compound, symmetry, case, theory, remark, volume [Å³/atom], experiment
Ba₃PbO₄, "Cmmm, No. 65", -, MACE-MPA-0 (machine-learned potential), -, 21.0, -
Ca₃Au₂Mg₂Sb₄, "P3̄m1, No. 164", -, DFT-PBEsol, -, 26.2, -
Cd2STe, R3m, R3m order with 25% unlike pairs, Stillinger-Weber (force field), -, 29.1, -
CFN, I4mm, -, DFT (LDA), -, 14.3, -
In3N2As, I4/mmm, -, AM05, -, 16.3, -
nickel monoxide (NiO), "I4/m, No. 87", -, DFT-PBEsol, -, 10.3, NiO (Fm-3m): volume 9.08 Å³/atom (diffraction)
URh₂Si₂, "I4/mmm, No. 139", +2.4% isotropic strain within the (110) plane, SevenNet-l3i5 (machine-learned potential), -, 16.8, unstrained URh2Si2 (I4/mmm): volume 15.94 Å³/atom (diffraction)
titanium(II) selenide (TiSe), "Pnma, No. 62", -2.4% isotropic strain within the (001) plane, DFT (r2SCAN), -, 17.1, unstrained TiSe (Pnma): volume 17.56 Å³/atom (diffraction)
PbZnSSe, "P6₃mc, No. 186", -, SCAN, -, 27.9, -
NbZrN₂, "C2/m, No. 12", -, DFT (r2SCAN), -, 11.4, -
Mn₂Au₄Zn₃, "C2/m, No. 12", -, PET-OMat-S (machine-learned potential), -, 16.1, -
MnReB₈, "P2/m, No. 10", -, PET-OMat-S (machine-learned potential), -, 7.8, -
TiTaNbN3, P3m1, at 6 GPa, PET-OMat-S (machine-learned potential), -, 10.3, -
MnZn4Sn, R3m, -, PET-OMat-S (machine-learned potential), doubtful, 16.9, -
IrCo₃Ru, "R3m, No. 160", -, DFT-PBEsol, -, 11.9, -
pseudowollastonite-type strontium metasilicate, -, -, DFT (r2SCAN), -, 15.0, "volume 14.87 Å³/atom (293 K, diffraction)"
Ti₈C₂N₃, "C2/m, No. 12", +0.75% isotropic strain within the (001) plane, GFN1-xTB (tight binding), -, 11.6, -
1T-palladium ditelluride, -, -1.5% isotropic strain within the (101̄0) plane, DFT (LDA), -, 23.1, "unstrained PdTe2 (P-3m1): volume 23.90 Å³/atom (113 K, diffraction)"
CoAg, P4/nmm, -, EAM (force field), -, 14.2, -
PdPtNiSi₃, "Pmm2, No. 25", -, DFT-PBEsol, -, 14.2, -
LaIn₂, "Cmmm, No. 65", -, hybrid DFT (HSE06), -, 28.0, -
In₂GaAs₃, "C2/m, No. 12", -1% isotropic strain within the (001) plane, DFT-PBEsol, -, 21.5, -
Ba₂Pb₄HfO₈, "I4/mmm, No. 139", at 6 GPa, hybrid DFT (HSE06), -, 17.8, -
Ti₂PtAl₃, "P6₃/mmc, No. 194", +1% isotropic strain within the (0001) plane, MS-B86bl, doubtful, 16.1, -
C₈H₈OS₂, "P1̄, No. 2", -, r2SCAN+D3(BJ), -, 10.2, "volume 10.56 Å³/atom (123 K, diffraction)"
AlTa₂W₅, "Pm, No. 6", -, DFT (r2SCAN), -, 16.3, -
C₇H₇NO₂S₄, "P2₁/c, No. 14", at 2 GPa, HSE06+D3, -, 11.0, "C7H7NO2S4 (P21/c) at ambient pressure: volume 11.97 Å³/atom (100 K, diffraction)"
YHfZr₆Cu₄, "I4mm, No. 107", -, r2SCAN+SOC, -, 19.7, -
ZrGa6, Fm-3m, -, PET-MAD-S 1.6 (machine-learned potential), -, 18.5, -
Mn₂Rh₃As, "P3̄m1, No. 164", -, DFT (r2SCAN), -, 14.3, -
VNiSi, "Pnma, No. 62", -, MACE-MPA-0 (machine-learned potential), -, 12.2, -
NbSeSH, "R3m, No. 160", -, rVV10, -, 16.4, -